First-principles data

* Zn₅S₂Se₂Te (C2/m): HSE06 computed band gap 0.00 eV
* Li2HAsS4 (P1): GAM electron effective mass 1.12 m_e
* BaZnGeS₄ (P2₁/m): PBEsol volume 23.9 Å³/atom
* Ta3TeSe5 (Cm): HSE06+D3(BJ) (remark: doubtful: it includes the strain energy of another functional's geometry) formation energy -0.82 eV/atom
* Ni₃O₄ (Cmmm), biaxially strained by +3% in the (001) plane: PET-OMAD-S (machine-learned potential) volume 9.6 Å³/atom
* CuAl₆ (C2/m), at 5 GPa: HSE06 density of states within about 0.2 eV of the Fermi level 0.261 states/eV per atom
* Ba₂Lu₂S₅ (Ima2): SevenNet-0 (machine-learned potential) (remark: without LO-TO splitting) highest zone-center phonon 354 cm-1
* CoNi₄Cu₃ (P2/m): WC density of states within about 0.2 eV of the Fermi level 1.120 states/eV per atom, spin polarisation near the Fermi level -61.62 %, largest spin moment on one atom 1.719 μB
* Ba₃SrGe₂O₆ (P3̄m1): PBEsol formation energy -2.40 eV/atom
* Hf2Ti3CN4 (I4mm), -2% biaxial strain in the (110) plane: PBEsol volume 10.1 Å³/atom
* Ag2GeS3 (Cmc21), +2.4% biaxial strain in the (100) plane: r2SCAN computed band gap 0.67 eV [experiment: Ag2GeS3 (Cmc21): optical gap 2.04 eV (extrapolated as for an indirect gap, at an unstated temperature, by diffuse reflectance, on a polycrystalline sample)]
* HfVSb (I4/mmm), biaxially strained by +1% in the (110) plane, cell otherwise fixed: vdW-DF-cx computed band gap 0.00 eV
* TiSn3O8 (Immm), +2% biaxial strain in the (001) plane, other dimensions held: HSE06 electron effective mass 0.36 m_e
* SiGeSb₂Se₆ (R3): HSE06+D3 computed band gap 0.99 eV
* Cd₂Cu₂PAs (P6̄m2), lattice fixed to that of Ca₂Cu₂PAs: r2SCAN reflectance at 589 nm 51.96 %, refractive index at 589 nm 3.296, extinction coefficient at 589 nm 2.998, refractive index at 193 nm 1.096, extinction coefficient at 193 nm 2.056
* In₃Ga₄BSb₈ (P3m1): r2SCAN density 5.588 g/cm³, mean distance to the nearest neighbour 2.639 Å, lattice constant a 4.360 Å, lattice constant c 29.02 Å, mean distance from the Sb site to its first shell of neighbours 2.692 Å